DFT results

vdW-DF-cx run on Co (Fm-3m) finished: elastic constant C12 = 187.7 GPa, elastic constant C44 = 159.9 GPa, largest spin moment on one atom = 1.606 μB [lab value: C12 = 160 GPa (298 K), C44 = 92 GPa (298 K); Co (cubic close-packed (fcc), nanocrystalline, Fm-3m): ordered moment = 1.8 μB (film, 21.6 nm, for Co, 300 K, SQUID magnetometry)]
r2SCAN run on Ni finished: elastic constant C12 = 171.6 GPa, elastic constant C44 = 147.4 GPa, largest spin moment on one atom = 0.821 μB [lab value: C12 = 153 GPa (fcc, 300 K), C44 = 124.7 GPa (single crystal, 293 K, adiabatic), ordered moment = 0.6 μB (for Ni, reduced to saturation at 0 K)]